{"formula": "VNbO4", "sg": "I-4m2", "xc": "r2SCAN meta-GGA", "N(E) within ~0.2 eV of E_F [states/eV per atom]": 0.276, "spin polarization near E_F [%]": 83.73, "maximum local spin moment [μ_B]": 1.785}
{"formula": "rutile VO2", "sg": "P42/mnm", "case": "no spin", "xc": "WC", "remark": "doubtful: it includes the strain energy of another functional's geometry", "energy relative to the ferromagnetically initialized configuration [meV per V atom]": 46.92}
{"formula": "orthorhombic NbW₆", "sg": "#69", "case": "uniaxial strain ε = -2% along [100]", "xc": "DFT (PBEsol)", "longest center-to-vertex distance in the W coordination polyhedron [angstrom]": 3.233, "average transverse strain [%]": 0.550}
{"formula": "rhombohedral Pb₂SnTiO₆", "sg": "#160", "case": "uniaxial strain ε = +0.8% along [0001]", "xc": "DFT (PBE)", "remark": "doubtful", "m_e* [m₀]": 1.03}
{"formula": "rhombohedral BiGaO₃", "sg": "#167", "xc": "r2SCAN+D3(BJ)", "remark": "doubtful: it includes the strain energy of another functional's geometry", "E_f [eV atom⁻¹]": -1.6}
{"formula": "monoclinic ordered MgGe₀.₅Si₀.₅O₃", "sg": "#9", "xc": "SevenNet-l3i5 (machine-learned potential)", "lowest optical-branch frequency at the BZ center (negative for an imaginary mode) [cm-1]": 94.70}
{"formula": "Li2PbNAs", "sg": "P4/mmm", "case": "-1% biaxial strain in the (001) plane", "xc": "DFT (PBE)", "remark": "without LO-TO splitting", "highest phonon wavenumber at q = 0 (without LO–TO splitting) [cm-1]": 540}
{"formula": "trigonal Mo₂NbCN₂", "sg": "#156", "xc": "DFT (PBE)", "E_f [eV atom⁻¹]": -0.5}
{"formula": "cubic perovskite lead metastannate", "sg": "#221", "xc": "DFT (PBEsol)", "mean atomic volume [A^3/atom]": 13, "experiment": "PbSnO3 (Fd-3m): volume = 15.39 Å³/atom (diffraction)"}
{"formula": "β-lithium aluminide", "sg": "#227", "xc": "LDA (VWN)", "N(E) within ~0.2 eV of E_F [states/eV per atom]": 0.177, "Fermi velocity averaged over the Fermi surface [10⁵ m/s]": 5.478}
{"formula": "InAlPAs", "sg": "Pmm2", "case": "+0.5% uniaxial strain along [001]", "xc": "DFT (PBEsol)", "strain energy [meV per atom]": 0.110, "axial stress under uniaxial loading (tensile positive) [GPa]": 0.310}
{"formula": "tetragonal La₂RuAlO₆", "sg": "#123", "case": "at 8 GPa", "xc": "DFT (PBE)", "N(E) within ~0.2 eV of E_F [states/eV per atom]": 0.341}
{"formula": "YScAl2O6", "sg": "P21/c", "xc": "MACE-MPA-0 (machine-learned potential)", "E_f [eV atom⁻¹]": -3.2}
{"formula": "2H-aluminium phosphide", "xc": "DFT-LDA", "mean atomic volume [A^3/atom]": 20}
{"formula": "cuprite copper(I) oxide", "case": "+2% strain along [110], no Poisson relaxation", "xc": "DFT (PBEsol)", "⟨d_NN⟩ [angstrom]": 1.852, "min. O–1NN distance [angstrom]": 1.851, "longest center-to-vertex distance in the O coordination polyhedron [angstrom]": 1.853}
{"formula": "CoNiGe2", "sg": "Pmc21", "xc": "CHGNet 0.3.0 (machine-learned potential)", "mean atomic volume [A^3/atom]": 13}
{"formula": "orthorhombic ordered Sn₀.₅Ge₀.₅O", "sg": "#36", "xc": "rev-vdW-DF2", "computed band gap E_g [eV]": 1.5}
{"formula": "cubic LiAg₃Cl₄", "sg": "#215", "xc": "optB88-vdW", "remark": "doubtful", "m_h* (harmonic average over directions) [m₀]": 1.433}
{"formula": "tetragonal ordered PbSe₀.₅Te₀.₅", "sg": "#115", "xc": "DFT (PBEsol)", "density [g cm⁻³]": 6.046, "⟨d_NN⟩ [angstrom]": 2.983, "lattice constant a [angstrom]": 4.959, "unit cell dimension c [angstrom]": 6.936, "average of the 4 shortest interatomic distances from the Pb site [angstrom]": 3.028}
{"formula": "SnO (stannous oxide)", "case": "sheet", "xc": "MS2", "EA [eV]": 2.5}
{"formula": "monoclinic Pd₂Au₃Cu₂Si₃", "sg": "#10", "case": "uniaxial strain ε = +1.6% along [010]", "xc": "MACE-MPA-0 (machine-learned potential)", "strain energy [meV per atom]": 0.704, "axial stress under uniaxial loading (tensile positive) [GPa]": 0.835}
{"formula": "CaTbFe", "sg": "Pnma", "xc": "DFT (PBE)", "lattice constant a [angstrom]": 5.802, "cell length b [angstrom]": 3.717, "unit cell dimension c [angstrom]": 15.12}
{"formula": "HfWTi2Si4", "sg": "Pm", "case": "+0.8% uniaxial strain along [100]", "xc": "AM05", "N(E) within ~0.2 eV of E_F [states/eV per atom]": 0.550}
{"formula": "orthorhombic Ba₂ZnBi₂", "sg": "#72", "case": "ε_biax = +3% in the (010) plane, all other strains zero", "xc": "HSE06@PBE", "remark": "doubtful: the step to a band edge, which was taken from another method's bands, may not hold here", "computed minimum direct energy gap [eV]": 0.761}